Computed values

At the HSE06 level, BeMg3SeTe3 (space group P3m1) shows an atomic volume of 29 Å³ per atom.

At the PBEsol level, NaBiTe2 (space group R-3m) shows an atomic volume of 32 Å³ per atom.

According to PBEsol, KHI2 (space group I4/mcm) has an atomic volume of 34 Å³ per atom.

At the HSE06 level, SrFe2O6 (space group P-31m) (remark: not the ground state) shows an atomic volume of 12 Å³ per atom.

At the r2SCAN+D3(BJ) level, Sb4O2S2TeSe (space group Cm) shows an atomic volume of 24 Å³ per atom.

At the SevenNet-l3i5 (machine-learned potential) level, GdScO2 (space group R-3m) shows an atomic volume of 18 Å³ per atom.

At the SCAN+rVV10 level, In4NAs2P (space group P3m1) shows an atomic volume of 24 Å³ per atom.

According to HSE06, Pb3MgSe4 (space group P4/mmm) has an atomic volume of 28 Å³ per atom.

According to LDA, RbYSSe (space group R3m) has an atomic volume of 27 Å³ per atom.

According to r2SCAN+D3(BJ), Zr4P2Se3S (space group Pm) (-1.5% uniaxial deformation along [100]) has an atomic volume of 22 Å³ per atom.

In experiments on PrPt5 (P6/mmm), the volume is 18.10 Å³/atom (diffraction). At the r2SCAN level, PrPt5 (space group Cmmm) shows an atomic volume of 18 Å³ per atom.

According to r2SCAN, Hg3ZnSTe3 (space group R3m) ((11-20) in-plane biaxial strain of -1.2%) has an atomic volume of 31 Å³ per atom.